Calculated properties

With GGA-PBEsol, we obtain for ScCd intermetallic (No. 221) (lattice parameters set to AgCd values) a near-Fermi-level density of states (DOS, window half-width ≈ 0.2 eV) of 1.102 states/eV per atom, an average Fermi velocity of 3.108 10⁵ m/s, an arithmetic mean of the Voigt and Reuss shear moduli of 48.58 GPa, an E$_{Hill}$ of 131.1 GPa, a single-crystal elastic constant C11 of 166.8 GPa and a single-crystal elastic constant C12 of 133.6 GPa.

With LDA, we obtain for TaHfC2 (P-3m1) a near-Fermi-level density of states (DOS, window half-width ≈ 0.2 eV) of 0.293 states/eV per atom and an average Fermi velocity of 5.885 10⁵ m/s.

Calculations on Be (P63/mmc) (at 5 GPa) with LDA yield a near-Fermi-level density of states (DOS, window half-width ≈ 0.2 eV) of 0.058 states/eV per atom, a Drude plasma energy ħω_p averaged over directions of 5.701 eV, a Drude ħω_p (ab-plane component) of 6.107 eV, an ω$_{p}$ ∥ c of 4.787 eV, a direction-averaged resistivity scaling figure of merit (ρ$_{0λ}$) of 19.11 10⁻¹⁶ Ω m² and a bulk resistivity × MFP, basal plane of 17.01 10⁻¹⁶ Ω m².

With GGA-PBEsol, we obtain for Cu$_{3}$Ga$_{2}$ intermetallic (No. 166) a near-Fermi-level density of states (DOS, window half-width ≈ 0.2 eV) of 0.239 states/eV per atom, a Drude plasma energy ħω_p averaged over directions of 7.415 eV, a Drude ħω_p (ab-plane component) of 7.831 eV, an ω$_{p}$ ∥ c of 6.504 eV, a direction-averaged resistivity scaling figure of merit (ρ$_{0λ}$) of 10.51 10⁻¹⁶ Ω m² and a bulk resistivity × MFP, basal plane of 9.378 10⁻¹⁶ Ω m².

With r²SCAN, we obtain for vanadium titanium silicide (VTiSi$_{4}$) (No. 22) (lattice parameters set to HfTiSi$_{4}$ values) a near-Fermi-level density of states (DOS, window half-width ≈ 0.2 eV) of 0.352 states/eV per atom, a Drude plasma energy ħω_p averaged over directions of 3.625 eV and a direction-averaged resistivity scaling figure of merit (ρ$_{0λ}$) of 20.70 10⁻¹⁶ Ω m².

With AM05, we obtain for Hf$_{2}$NbCN$_{2}$ (No. 107) a near-Fermi-level density of states (DOS, window half-width ≈ 0.2 eV) of 0.287 states/eV per atom.

Calculations on Hf2Si (I4/mcm) (on the lattice of Hf2Ga) with GGA-PBEsol yield a near-Fermi-level density of states (DOS, window half-width ≈ 0.2 eV) of 0.432 states/eV per atom.

Calculations on hcp lanthanum (No. 194) ((10$\bar{1}$0) in-plane biaxial strain of -0.75%) with r²SCAN yield a near-Fermi-level density of states (DOS, window half-width ≈ 0.2 eV) of 1.751 states/eV per atom, a Drude plasma energy ħω_p averaged over directions of 4.937 eV, a direction-averaged resistivity scaling figure of merit (ρ$_{0λ}$) of 9.431 10⁻¹⁶ Ω m², an energy relative to the unstrained structure of 0.606 meV/atom and a half-trace of the in-plane stress tensor (compression negative) of -0.379 GPa.

With BLYP, we obtain for TiTaCo$_{6}$ intermetallic (No. 187) a near-Fermi-level density of states (DOS, window half-width ≈ 0.2 eV) of 1.108 states/eV per atom.

With GGA-PBEsol, we obtain for A15 Nb$_{3}$Sb (remark: doubtful) a near-Fermi-level density of states (DOS, window half-width ≈ 0.2 eV) of 0.470 states/eV per atom.

With PBE+SOC, we obtain for rock-salt hafnium mononitride (biaxially strained by -3.6% in the (110) plane, cell otherwise fixed) a near-Fermi-level density of states (DOS, window half-width ≈ 0.2 eV) of 0.271 states/eV per atom and an average Fermi velocity of 11.43 10⁵ m/s.

With r²SCAN, we obtain for MAX-phase Ti$_{2}$CGa a near-Fermi-level density of states (DOS, window half-width ≈ 0.2 eV) of 0.330 states/eV per atom.

Calculations on MgCu2-type YPt$_{2}$ with GGA-PBEsol yield a near-Fermi-level density of states (DOS, window half-width ≈ 0.2 eV) of 0.564 states/eV per atom, a Drude plasma energy ħω_p averaged over directions of 3.711 eV and a direction-averaged resistivity scaling figure of merit (ρ$_{0λ}$) of 16.95 10⁻¹⁶ Ω m².

With r²SCAN, we obtain for white tin (tin) ((001) in-plane biaxial strain of +1.6%) a near-Fermi-level density of states (DOS, window half-width ≈ 0.2 eV) of 0.453 states/eV per atom, an average Fermi velocity of 13.39 10⁵ m/s, a Drude plasma energy ħω_p averaged over directions of 9.016 eV, a Drude ħω_p (ab-plane component) of 9.288 eV, an ω$_{p}$ ∥ c of 8.445 eV and a direction-averaged resistivity scaling figure of merit (ρ$_{0λ}$) of 8.740 10⁻¹⁶ Ω m².

With PBEsol+SOC, we obtain for kotulskite (palladium monotelluride) a near-Fermi-level density of states (DOS, window half-width ≈ 0.2 eV) of 0.503 states/eV per atom and an average Fermi velocity of 5.467 10⁵ m/s.

With LDA, we obtain for sodium aluminum silicide (NaAlSi) (No. 129) (at a pressure of 2 GPa) a near-Fermi-level density of states (DOS, window half-width ≈ 0.2 eV) of 0.156 states/eV per atom.

With optB86b-vdW, we obtain for TaWMoP3 (P3m1) a near-Fermi-level density of states (DOS, window half-width ≈ 0.2 eV) of 0.464 states/eV per atom.

Calculations on TiCuAl$_{2}$ intermetallic (No. 187) with WC yield a near-Fermi-level density of states (DOS, window half-width ≈ 0.2 eV) of 0.448 states/eV per atom and an average Fermi velocity of 3.962 10⁵ m/s.

Calculations on NbTa2CN2 (P-6m2) (on the lattice of NbW2CN2) with GGA-PBEsol yield a near-Fermi-level density of states (DOS, window half-width ≈ 0.2 eV) of 0.364 states/eV per atom, a Drude plasma energy ħω_p averaged over directions of 4.122 eV, a Drude ħω_p (ab-plane component) of 4.768 eV, an ω$_{p}$ ∥ c of 2.348 eV, a direction-averaged resistivity scaling figure of merit (ρ$_{0λ}$) of 13.56 10⁻¹⁶ Ω m² and a bulk resistivity × MFP, basal plane of 10.49 10⁻¹⁶ Ω m².

Calculations on CsCl-type LaZn (Pm-3m) with r²SCAN yield a near-Fermi-level density of states (DOS, window half-width ≈ 0.2 eV) of 1.011 states/eV per atom, an average Fermi velocity of 4.050 10⁵ m/s, a Drude plasma energy ħω_p averaged over directions of 4.756 eV and a direction-averaged resistivity scaling figure of merit (ρ$_{0λ}$) of 12.10 10⁻¹⁶ Ω m².

With GGA-PBEsol, we obtain for germanium oxide (GeO$_{2}$) (No. 225) (remark: doubtful) a near-Fermi-level density of states (DOS, window half-width ≈ 0.2 eV) of 0.026 states/eV per atom.

With revPBE, we obtain for hafnium tungsten aluminum carbide (HfW$_{3}$Al$_{2}$C$_{2}$) (No. 156) a near-Fermi-level density of states (DOS, window half-width ≈ 0.2 eV) of 0.400 states/eV per atom.

With GGA-PBEsol, we obtain for ordered In$_{0.5}$Al$_{0.5}$P$_{0.5}$Sb$_{0.5}$ (No. 156) a near-Fermi-level density of states (DOS, window half-width ≈ 0.2 eV) of 0.091 states/eV per atom, an arithmetic mean of the Voigt and Reuss shear moduli of 25.64 GPa, an E$_{Hill}$ of 66.74 GPa, a single-crystal elastic constant C11 of 89.01 GPa, a single-crystal elastic constant C12 of 40.28 GPa and a single-crystal elastic constant C13 of 32.27 GPa.

Calculations on beta-brass (CuZn) (Pm-3m) with r²SCAN yield a near-Fermi-level density of states (DOS, window half-width ≈ 0.2 eV) of 0.235 states/eV per atom, an average Fermi velocity of 13.40 10⁵ m/s, an arithmetic mean of the Voigt and Reuss shear moduli of 41.04 GPa, an E$_{Hill}$ of 111.7 GPa, a single-crystal elastic constant C11 of 145.3 GPa and a single-crystal elastic constant C12 of 127.9 GPa. Experiment gives it a shear modulus of 36.9 GPa (298 K, Hill average of single-crystal elastic constants, ultrasonic), a C11 of 140 GPa (0 K, ultrasonic pulse-echo down to 4.2 K) and a C12 of 109.7 GPa (single crystal). Experiment gives CuZn (bcc) a Young's modulus of 98.067 GPa (polycrystal).